Simulation summary

ordered In0.5Ga0.5As0.5Sb0.5 (Pmn2_1, #31) by DFT (PBEsol) → volume 28 Å³ per atom
ordered In0.5Ga0.5As (P3m1, #156) by PET-OMat-S (machine-learned potential) → volume 27 Å³ per atom
CoNiSi4 (P4/mmm) by PET-OMat-S (machine-learned potential) → volume 13 Å³ per atom
In12P6As3BiSb2 (P1, #1) by PET-OMat-S (machine-learned potential) → volume 30 Å³ per atom
WHfO4 (Pmn21) by PET-MAD-S 1.6 (machine-learned potential) → volume 12 Å³ per atom
ordered Al0.5In1.5O3 (R3, #146) by MACE-MPA-0 (machine-learned potential) → volume 12 Å³ per atom
La2BiAlO6 (R-3, #148) by DFT-LDA → volume 13 Å³ per atom
ordered Sn0.75Si0.25C (P-43m, #215) by r2SCAN meta-GGA → volume 14 Å³ per atom
Zn2SeTe (P3m1) by r2SCAN+SOC → volume 26 Å³ per atom
defect chalcopyrite CdGa2Te4 (I-4) by MS2 → volume 32 Å³ per atom [lab value: volume = 31.32 Å³/atom (diffraction)]
WTi3C4 (C2/m, #12) by DFT (PBEsol) → volume 10 Å³ per atom
beta-iron monoboride by DFT (PBE) → volume 8 Å³ per atom [lab value: volume = 8.23 Å³/atom (300 K, diffraction)]
CoNi2Cu3 (Pmmm, #47) by EAM (force field) → volume 11 Å³ per atom
strontium disilicide (P-3m1, #164) by PET-OMAD-S (machine-learned potential) → volume 23 Å³ per atom [lab value: SrSi2 (P4332): volume = 23.04 Å³/atom (diffraction)]
Cd4Ca4AsP3Cl4 (P-6m2, #187) by PET-OMat-S+D3(BJ) (machine-learned potential) → volume 27 Å³ per atom
NbW3Te8 (Pm, #6) by PBE+D3(BJ) → volume 25 Å³ per atom
ordered Si0.25Ge0.75O2 (P3m1, #156) by SevenNet-l3i5 (machine-learned potential) → volume 20 Å³ per atom
Ni2AgIn (P-6m2, #187) by r2SCAN meta-GGA → volume 16 Å³ per atom
Ti4SiPd (P-6m2, #187) by DFT (PBE) → volume 16 Å³ per atom
Mn3Pd3SiGe2 (P-62m, #189) by MACE-MPA-0 (machine-learned potential) → volume 15 Å³ per atom
TiTaNb2C4 (P4mm, #99) by PET-MAD-S 1.6 (machine-learned potential) → volume 11 Å³ per atom
TiPtSi2 (Pmn2_1, #31) by SevenNet-l3i5 (machine-learned potential) → volume 15 Å³ per atom
ordered TlGaSeTe0.5S0.5 (Fmm2, #42) by DFT (PBEsol) → volume 26 Å³ per atom
Cu3TaSe2S2 (Cmm2) by PET-OMat-S+D3(BJ) (machine-learned potential) → volume 21 Å³ per atom